Crystal; Space group; System; Method; Remark; Result; experimental value
Si2N2O; Cmc21; +1% biaxial strain in the (001) plane; MACE-MPA-0 (machine-learned potential); -; lowest q = 0 optical phonon frequency ν_opt (minus sign if imaginary) 166.7 cm-1; -
RuPdNi2Si4; Pm; -; PBEsol; -; formation energy -0.61 eV atom⁻¹; -
cubic Ag2CdPb; Fm-3m, cubic; keeping the Li2CdPb lattice; r2SCAN; -; "electronic DOS in a window of about ±0.2 eV centered on the Fermi energy 0.286 states/eV per atom; Fermi-surface average of vF 12.22 10⁵ m/s"; -
monoclinic In4Te5O; Cm, monoclinic; -; PBEsol; doubtful; harmonic mean of the directional hole effective masses 0.600 mₑ; -
trigonal Ga2AlN3; P3m1, trigonal; -; optB88-vdW; -; calculated energy gap 2.27 eV; Ga2AlN3 (alloy, P63mc): band gap 4.09 eV (film, photoluminescence peak)
Sn4S5Se3; Cm; -; PET-OMat-S (machine-learned potential); -; V/N 25.6 Å3/atom; -
ReMoO6; P4mm; -; PBE; -; formation energy -1.79 eV atom⁻¹; -
rhombohedral Hg2AsBr; R3m, rhombohedral; -; PBEsol; -; formation energy -0.15 eV atom⁻¹; -
tetragonal CoNiSi4; P4/mmm, tetragonal; under 6 GPa; LDA; without LO-TO splitting; highest optical phonon frequency at Γ 464 cm-1; -
MnFe7; P2/m; -; PBE; -; "minimum first-shell coordination distance d_min of Fe 2.431 Å; distance from Fe to its farthest first-shell neighbor 2.479 Å"; -
tetragonal SrBeTiPb2; P4/nmm, tetragonal; (001) in-plane biaxial strain of +1.5%, no out-of-plane cell relaxation; PBE; doubtful; net spin moment 0.29 μB per atom; -
tetragonal Pb2ZrNbO6; P4/mmm, tetragonal; ε = -2.25% along [001], all other strain components zero; PBE; -; "electronic DOS in a window of about ±0.2 eV centered on the Fermi energy 0.361 states/eV per atom; σ_uniaxial (tensile > 0) -7.378 GPa"; -
orthorhombic GeZnSnO4; Pmma, orthorhombic; -; RPBE; doubtful: the gap is so narrow that the bands may be crossed or inverted; calculated lowest direct band-gap energy E_dir 0.085 eV; -
CsPbBr3; Amm2; +1.2% uniaxial strain along [010]; LDA; -; CBM effective mass 0.21 mₑ; -
high-temperature Ru2Ge3; -; (001) plane strained biaxially by +1.5%; r2SCAN; -; "harmonic mean of the directional hole effective masses 0.293 mₑ; energy relative to the unstrained structure 6.881 meV per atom; average in-plane normal stress (+ tensile, − compressive) 4.894 GPa"; -
Li2PbNb2O7; I4/mmm; -; SevenNet-l3i5 (machine-learned potential); without LO-TO splitting; highest optical phonon frequency at Γ 766 cm-1; -